Calculated properties

| crystal | symmetry | system | theory | remark | result | observed |
|---|---|---|---|---|---|---|
| La2FeAlO6 | R-3, rhombohedral | -1.5% equibiaxial strain in (0001) | CHGNet 0.3.0 (machine-learned potential) | not the ground state | energy relative to the unstrained cell 5.204 meV/atom; mean in-plane stress, positive in tension -4.600 GPa | - |
| ordered Mg0.25Zn0.75O | Pm, monoclinic | - | PBE | - | calculated smallest direct gap 1.287 eV | Mg0.25Zn0.75O (alloy, wurtzite, P63mc): band gap = 3.8 eV (film, 300 K, optical absorption) |